crystal	symmetry	case	method	remark	result	experimental value
LaSnScTiO6	F-43m, No. 216	-	PBE	-	harmonic average of the effective mass of holes over crystal directions 0.909 mₑ	-
silver gallium ditelluride	I-42d, No. 122	-	PBEsol+D3(BJ)	-	average volume per atom 29 Å³ per atom	volume 29.51 Å³/atom (diffraction)
PtCo	R-3m, No. 166	on the lattice of RuCo	PBE	-	mean nearest-neighbour (NN) spacing 2.588 angstrom; ⟨dNN⟩ (Pt site, 12-fold coordination) 2.605 angstrom	-
NbRuSi	F-43m	-	MACE-MPA-0 (machine-learned potential)	without LO-TO splitting	maximum zone-center phonon frequency (no LO-TO splitting) 271 cm^-1	-